Calculated properties

ordered CsTa₀.₅Nb₀.₅O₃ (space group R3m) was studied in r²SCAN (remark: doubtful), where its harmonic mean of the directional hole effective masses equals 2.394 m_0.

Within optB88-vdW, SrCu₂SiS₄ (space group I4̄2m) is found to have a harmonic mean of the directional hole effective masses of 0.746 m_0.

As₂S₂Te (space group R3m) was studied in optB86b-vdW, where its harmonic mean of the directional hole effective masses equals 0.430 m_0.

Within r²SCAN, cesium calcium iodide (space group Cmcm) is found to have a harmonic mean of the directional hole effective masses of 1.024 m_0.

Within PBEsol, cadmium thiogallate (space group P4̄2m) (remark: doubtful) is found to have a harmonic mean of the directional hole effective masses of 0.862 m_0. In the lab, CdGa2S4 (I-4) shows a hole mass of 0.59 m_e (single crystal, 10 K, analysis of measured exciton spectra).

Within r²SCAN, Na₃Sr₃AsSb₂ (space group P6̄2m) is found to have a harmonic mean of the directional hole effective masses of 0.293 m_0.

FrCsRhF₅ (space group Pmmm) was studied in HSEsol, where its harmonic mean of the directional hole effective masses equals 5.011 m_0, its Voigt–Reuss–Hill shear modulus equals 15.17 GPa, its modulus of elasticity (Hill average) equals 38.37 GPa, its maximum phonon frequency at Γ (simulation cell) equals 541.1 cm^-1, its Poisson's ratio (Hill) equals 0.265 and its vL (polycrystal) equals 3.002 km s⁻¹.

Al₂SSe₂ (space group Imm2) was studied in r2SCAN+D3(BJ), where its harmonic mean of the directional hole effective masses equals 1.219 m_0.

Within PBEsol, silver bismuth tungstate (space group I4̄) (remark: doubtful: two programs disagree under PBEsol) is found to have a harmonic mean of the directional hole effective masses of 8.462 m_0.

CdZn₂SeTe₂ (space group P3m1) was studied in TASK, where its harmonic mean of the directional hole effective masses equals 0.309 m_0.

Within mBEEF, rubidium tellurate (space group I4/mmm) is found to have a harmonic mean of the directional hole effective masses of 2.635 m_0.

Cd3Mn2SeTe4 (space group I-4m2) was studied in r2SCAN+rVV10 (remark: not the ground state), where its harmonic mean of the directional hole effective masses equals 0.301 m_0 and its max. atomic spin moment ms equals 4.525 Bohr magnetons.

Within r2SCAN+D3(BJ)-ATM, ordered MgZn₀.₅Cd₀.₅PtO₄ (space group Imm2) is found to have a harmonic mean of the directional hole effective masses of 1.831 m_0.

Within r2SCAN+D3(BJ), InSb₃STe₃Se₂ (space group Cm) is found to have a harmonic mean of the directional hole effective masses of 0.376 m_0, a maximum phonon frequency at Γ (simulation cell) of 230.2 cm^-1 and an enthalpy of mixing ΔH_mix from the Cm end members InSb₃STe₅ and InSb₃SSe₅ of -10.64 meV/atom.

Within TM, ScBN₂ (space group R3m) is found to have a harmonic mean of the directional hole effective masses of 0.671 m_0.

Within r²SCAN, Mg₆GeO₈ (space group Fm3̄m) (remark: doubtful) is found to have a harmonic mean of the directional hole effective masses of 1.218 m_0.

ordered In₀.₅Ga₁.₅S₂Te (space group P1) was studied in HSE06, where its harmonic mean of the directional hole effective masses equals 0.583 m_0, its Voigt–Reuss–Hill shear modulus equals 16.96 GPa, its modulus of elasticity (Hill average) equals 41.80 GPa, its maximum phonon frequency at Γ (simulation cell) equals 387.2 cm^-1, its enthalpy of mixing ΔH_mix from the Cc end members Ga₂S₂Te and In₂S₂Te equals -2.737 meV/atom and its Poisson's ratio (Hill) equals 0.232.

Within AM05, SnMg₃SeTe₃ (space group Pmm2) is found to have a harmonic mean of the directional hole effective masses of 0.726 m_0.

Within PBEsol, Ca₂WO₅ (space group C2/c) is found to have a harmonic mean of the directional hole effective masses of 2.087 m_0, a Voigt–Reuss–Hill shear modulus of 59.56 GPa, a modulus of elasticity (Hill average) of 148.1 GPa, a maximum phonon frequency at Γ (simulation cell) of 896.7 cm^-1, a Poisson's ratio (Hill) of 0.243 and a vL (polycrystal) of 5.655 km s⁻¹.

Within AK13, PtPbF₆ (space group R3̄) is found to have a harmonic mean of the directional hole effective masses of 2.639 m_0.

Within TASK, In₅AlP₃As₃ (space group P3m1) is found to have a harmonic mean of the directional hole effective masses of 0.207 m_0.

Within r²SCAN, Mg₂ZrO₄ (space group C2/m) is found to have a harmonic mean of the directional hole effective masses of 0.992 m_0, a Voigt–Reuss–Hill shear modulus of 63.56 GPa, a modulus of elasticity (Hill average) of 166.0 GPa, a Poisson's ratio (Hill) of 0.306 and a vL (polycrystal) of 7.775 km s⁻¹.

Within r²SCAN, ordered SrCaMgSbAs₀.₅P₀.₅ (space group Cm) is found to have a harmonic mean of the directional hole effective masses of 0.361 m_0, a maximum phonon frequency at Γ (simulation cell) of 294.7 cm^-1 and an enthalpy of mixing ΔH_mix from the Cm end members Sr₂Ca₂Mg₂AsP₃ and Sr₂Ca₂Mg₂Sb₃As of 21.14 meV/atom.

Within r2SCAN+D3(BJ), Zn₄Se₃SF₄ (space group P1) (remark: doubtful) is found to have a harmonic mean of the directional hole effective masses of 1.195 m_0.